Calculated properties

Fe5GaAl2 (P4/mmm) by PBEsol -> magnetic moment per atom 0.6 μB/atom
SrY2Se4 (P2/m) by r²SCAN -> cell volume per atom 30 Å³/atom
Ti5Co6Ni (Immm) by r²SCAN -> distance from Ni to its farthest first-shell neighbor 2.654 Å
GeSe2 (Fdd2), +1.8% shear strain between [100] and [010] by r²SCAN -> calculated minimum direct band gap 1.970 eV; vs experiment: unstrained GeSe2 (P21/c): band gap 2.5 eV (crystalline)
LaCuZnGe2 (I-4m2) by BEEF-vdW -> ΔHf -0.5 eV per atom
C14 Laves phase TiCr2, -2% biaxial strain in the (0001) plane by HISS -> cell volume per atom 13 Å³/atom; vs experiment: unstrained TiCr2 (P63/mmc): volume 14.05 Å³/atom (diffraction)
Ti3Pt4 (I4/mmm) by HSE12s -> density of electronic states g(E) within roughly 0.2 eV on either side of the Fermi level 0.460 states/eV per atom
Cd4ZnS5 (R3m), +0.8% biaxial strain in the (0001) plane by Stillinger-Weber (force field) -> E(ε) − E(0) 1.370 meV/atom, average in-plane normal stress (+ tensile, − compressive) 1.144 GPa
Pb2MgSn2S5 (R-3m) by PBEsol -> cell volume per atom 23 Å³/atom
YRuAu (Imma) by r²SCAN -> crystallographic density Dx 11.22 g/cm³, average nearest-neighbor distance 2.813 Å, unit-cell parameter a 5.206 Å, length of lattice vector c 7.915 Å
Mg2PtO4 (Cmmm) by LDA (remark: doubtful: it includes the strain energy of another functional's geometry) -> ΔHf -2.1 eV per atom
C2I4O2Pt2 (C2/c), at 1 GPa by GW (G0W0 from r²SCAN) -> calculated minimum direct band gap 3.128 eV